Computed values

1. NbI5 (space group P-1), on the r2SCAN+rVV10 structure: HSE06 computed min. direct gap 1.41 eV
2. layered perovskite Sr₂Nb₂O₇ (space group Cmc2₁, No. 36): HSE06+D3 computed min. direct gap 4.46 eV; vs measured: band gap = 4.0 eV (layered perovskite)
3. forsterite (Mg2SiO4) (space group Pnma): revPBE computed min. direct gap 4.63 eV; vs measured: band gap = 8.8 eV (forsterite)
4. CsIO₃ (space group R3m, No. 160), based on the r2SCAN crystal structure: CAM-B3LYP computed min. direct gap 7.26 eV; vs measured: band gap = 4.2 eV (powder)